Computed values

Q: What does GFN1-xTB (tight binding) give for AlB7N8 [Imm2] (remark: doubtful: it relaxed to a cell whose proportions differ from the given one's by over 8%)?
A: The calculated band gap is 0.27 eV.

Task: estimate the DFT-PBE result for InGa5P6 [Cm].
Answer: mean electron mass 0.15 electron masses

In the lab, SiO2 (P3221) at ambient pressure shows a volume of 12.56 Å³/atom (diffraction).
Q: What does PBE+D3(BJ) give for SiO2 [Pnma] (at 8 GPa)?
A: The volume is 9.6 Å³ per atom.

Task: estimate the DFT-PBEsol result for InAl2Sb3 [P3m1].
Answer: calculated band gap 0.44 eV

Task: estimate the DFT (LDA) result for a 2D slab of SnZrTaSe6.
Answer: work function 5.78 eV

Task: estimate the SevenNet-0 (machine-learned potential) result for K2TiTeO6 [Amm2].
Answer: bulk modulus 113 GPa

Task: estimate the EAM (force field) result for W3Co2Ni [P-3m1].
Answer: lowest optical phonon at the zone centre (negative if imaginary) 106.8 cm⁻¹

Q: What does PET-MAD-S 1.6 (machine-learned potential) give for InBP2 [R3m] ((0001) in-plane biaxial strain of -1%)?
A: The volume is 17.9 Å³ per atom.

Task: estimate the MACE-MPA-0 (machine-learned potential) result for cubic K2TeBr6.
Answer: energy of formation -1.19 eV per atom

Task: estimate the DFT-PBE result for HgZnSSe [R3m] (at p = 4 GPa).
Answer: change in volume -6.506 %

Experimentally, LaCo5 (P6/mmm) at ambient pressure has a volume of 14.96 Å³/atom (diffraction).
Task: estimate the DFT-PBEsol result for CaCu5-type LaCo5 (at p = 12 GPa).
Answer: volume 12.8 Å³ per atom

Q: What does PBE+D3(BJ) give for In3GaSe2S2 [P3m1] ((0001) in-plane biaxial strain of +3%)?
A: The energy relative to the unstrained cell is 12.12 meV/atom and the mean in-plane stress, positive in tension is 2.337 GPa.

Task: estimate the DFT-PBEsol result for ZnCd2Hg3S3Te3 [Cm] ((001) in-plane biaxial strain of -0.5%).
Answer: energy relative to the unstrained cell 0.359 meV/atom and mean in-plane stress, positive in tension -0.422 GPa

Q: What does DFT-PBEsol give for BaSrTi2O6 [Amm2] (-2.4% biaxial strain in the (001) plane)?
A: The energy relative to the unstrained cell is 17.12 meV/atom and the mean in-plane stress, positive in tension is -9.708 GPa.

Q: What does PBE+U give for Gd5AgS8 [I-4]?
A: The energy of formation is -2.09 eV per atom.

Task: estimate the DFT-r2SCAN result for Y2ScInN4 [Cm] ((001) in-plane biaxial strain of -2%).
Answer: calculated band gap 1.37 eV

Task: estimate the DFT-PBEsol result for Na2TaNO6 [R32].
Answer: volume 14.4 Å³ per atom

Task: estimate the PET-OMat-S (machine-learned potential) result for Mg3ZnO4 [Pm-3m] (+2% biaxial strain in the (001) plane, other dimensions held).
Answer: lowest optical phonon at the zone centre (negative if imaginary) 161.0 cm⁻¹

Task: estimate the DFT-PBEsol result for NaAgSe [Pmmm] (at 15 GPa).
Answer: density of states within about 0.2 eV of the Fermi level 0.270 states/eV per atom

Task: estimate the DFT-PBEsol result for FeNiP2Br2 [Pm] (-2.4% biaxial strain in the (001) plane).
Answer: density of states within about 0.2 eV of the Fermi level 0.560 states/eV per atom, energy relative to the unstrained cell 8.896 meV/atom and mean in-plane stress, positive in tension -3.665 GPa

Task: estimate the PET-OMat-S (machine-learned potential) result for LiAlS2 [R3m].
Answer: energy of formation -1.16 eV per atom

Task: estimate the DFT-PBEsol result for Pb3CdSn2S6 [Cmmm] ((100) in-plane biaxial strain of +0.75%).
Answer: volume 24.4 Å³ per atom

Task: estimate the r²SCAN+rVV10 result for Pt2Ge [P63/mmc] (at 15 GPa).
Answer: density of states within about 0.2 eV of the Fermi level 0.531 states/eV per atom

Q: What does DFT-PBE give for ordered Sn0.125Si0.375Ge0.5 [Cc]?
A: The volume is 23.7 Å³ per atom.

Q: What does AM05 give for PtCuOSe [R3m] ((10-10) in-plane biaxial strain of -0.5%)?
A: The density of states within about 0.2 eV of the Fermi level is 0.611 states/eV per atom.

Task: estimate the PW91 result for PbMg3Se2Te2 [Cm].
Answer: hole mass (harmonic mean over directions) 0.686 m_e

Task: estimate the SevenNet-0 (machine-learned potential) result for ZnScGaC2 [P-4m2].
Answer: bulk modulus 139 GPa

Task: estimate the PBE+SOC result for B8 BaO ((0001) in-plane biaxial strain of +0.5%).
Answer: volume 21.1 Å³ per atom

Q: What does DFT-r2SCAN give for SnC6 [P6/mmm]?
A: The density of states within about 0.2 eV of the Fermi level is 0.236 states/eV per atom.

Q: What does GW (G0W0@PBE) give for HAlO2 [Pmn21]?
A: The calculated smallest direct gap is 8.845 eV.

Q: What does PET-OMAD-S (machine-learned potential) give for YAlN2 [P3m1]?
A: The volume is 14.0 Å³ per atom.

Task: estimate the DFT-PBE result for GeSe2 [Fdd2] (+1.5% biaxial strain in the (001) plane).
Answer: mean electron mass 0.30 electron masses